Computed values

SnS2, freestanding sheet, uniaxial strain of +4% parallel to the shortest primitive vector; GGA-PBE; E_vac − E_VBM: 6.87 eV
Ta3VS10 in Pmm2, at 4 GPa; r²SCAN; density of states within about 0.4 eV of the Fermi energy: 0.392 states/eV per atom
GaAlP2 in Pmn21, (001) biaxial strain, ε = +1.5%; GGA-PBEsol (remark: doubtful); mean electronic dielectric constant ε∞: 9.481; orientationally averaged refractive index in the long-wavelength limit: 3.079
W2Se3Te in P-3m1; vdW-DF-C09 (remark: doubtful: it includes the strain energy of another functional's geometry); formation energy from the elements: -0.35 eV per atom
Co2CdZnO4 in Cm; GGA-PBE (remark: not the ground state); formation energy from the elements: -0.87 eV per atom
MoVS2Se2 in P3m1, +1.2% biaxial strain in the (0001) plane; LDA; maximum spin magnetic moment on a single atom: 0.762 Bohr magnetons
WTiSi2 in P-6m2; GGA-PBE; unit-cell edge length a: 2.966 Å; lattice constant c: 7.872 Å; density ρ: 7.971 g cm⁻³; mean distance to the closest neighbouring atom: 2.594 Å
InLi7O4 in C2/m; GGA-PBEsol; formation energy from the elements: -1.42 eV per atom
NaCl-type RbBr, -3% uniaxial deformation along [001]; PET-OMAD-S (machine-learned potential); volume: 39.2 Å³/atom; vs observed: unstrained RbBr (Fm-3m): volume = 40.65 Å³/atom (diffraction)
NiCuAl in I4mm, (100) biaxial strain, ε = -2%; PET-OMat-S (machine-learned potential); strain energy Es: 0.861 meV per atom; mean in-plane stress σ∥ (positive = tensile): -0.330 GPa
YGaS3 in R3c, P = 0.5 GPa; GGA-PBE; hole effective mass mh* harmonically averaged over directions: 0.705 m_e
ZnSnN2 in R3m, P = 3 GPa; GGA-PBEsol; volume: 13.3 Å³/atom